Calculated properties

| Crystal | Space group | Case | experimental value | Functional | Volume [Å3/atom] |
|---|---|---|---|---|---|
| AsGa4NP2 | No. 25 | - | - | DFT-PBEsol | 18.2 |
| LaZn | No. 221 | - | volume 26.37 Å³/atom (diffraction) | DFT (r2SCAN) | 26.4 |
| C3SiTaV | No. 156 | -1% [1-100] uniaxial strain | - | CHGNet 0.3.0 (machine-learned potential) | 12.0 |
| Bi2K2SSc2 | No. 139 | - | - | r2SCAN+rVV10 | 30.9 |